GeZnO2 (space group P4mm)
functional: rVV10
lowest optical phonon at the zone centre (negative if imaginary): -36.62 cm⁻¹

TaHfSi2 (space group P21/m)
functional: PET-MAD-S 1.6 (machine-learned potential)
lowest optical phonon at the zone centre (negative if imaginary): 113.7 cm⁻¹

3C-silicon carbide (space group F-43m), +1% biaxial strain in the (001) plane
functional: non-SCC DFTB (tight binding)
lowest optical phonon at the zone centre (negative if imaginary): 694.3 cm⁻¹

PbNaO₂ (space group P4/mmm)
functional: PBEsol
remark: doubtful
lowest optical phonon at the zone centre (negative if imaginary): 81.04 cm⁻¹

γ-gallium selenide, -1.2% biaxial strain in the (0001) plane
functional: LDA
lowest optical phonon at the zone centre (negative if imaginary): 57.87 cm⁻¹

rhombohedral GaLaO₃
functional: PBE
lowest optical phonon at the zone centre (negative if imaginary): 15.76 cm⁻¹

B1 scandium nitride, +1% biaxial strain in the (001) plane
functional: PBE
lowest optical phonon at the zone centre (negative if imaginary): 249.3 cm⁻¹

BaCaPI (space group Pmm2)
functional: PET-OMAD-S (machine-learned potential)
lowest optical phonon at the zone centre (negative if imaginary): 19.64 cm⁻¹

CdGeCS (space group Pmm2), on the lattice of ZnGeCS
functional: PBE
lowest optical phonon at the zone centre (negative if imaginary): 83.87 cm⁻¹

TaRuAlCo (space group Pmmm)
functional: PET-OMat-S (machine-learned potential)
lowest optical phonon at the zone centre (negative if imaginary): 136.9 cm⁻¹

CaTlBi (space group F-43m)
functional: PBEsol
lowest optical phonon at the zone centre (negative if imaginary): 82.03 cm⁻¹

Ta₃VS₁₀ (space group Pm)
functional: PBEsol
lowest optical phonon at the zone centre (negative if imaginary): -29.64 cm⁻¹

CoCl₂ (cobalt(II) chloride), free-standing 2D crystal
functional: LDA
lowest optical phonon at the zone centre (negative if imaginary): 161.8 cm⁻¹

ordered NaTa₀.₅Nb₀.₅O₃ (space group P4/mmm)
functional: PBEsol
lowest optical phonon at the zone centre (negative if imaginary): -148.1 cm⁻¹
mean electronic relative permittivity: 5.698
long-wavelength refractive index (mean over directions): 2.387
birefringence (extraordinary less ordinary index): -0.002

ordered PbZr₀.₅Ti₀.₅O₃ (space group Amm2)
functional: PBE
lowest optical phonon at the zone centre (negative if imaginary): 26.14 cm⁻¹
mean electronic relative permittivity: 6.262
long-wavelength refractive index (mean over directions): 2.502
measured: PbZr0.5Ti0.5O3 (alloy, P4mm): refractive index 2.54 (film, ellipsometry at 633 nm); PbZr0.5Ti0.5O3 (perovskite, P4mm): electronic permittivity 5.64 (film, spectroscopic ellipsometry)

YSc₂InN₄ (space group I4/mmm)
functional: PET-OMat-S (machine-learned potential)
lowest optical phonon at the zone centre (negative if imaginary): 112.5 cm⁻¹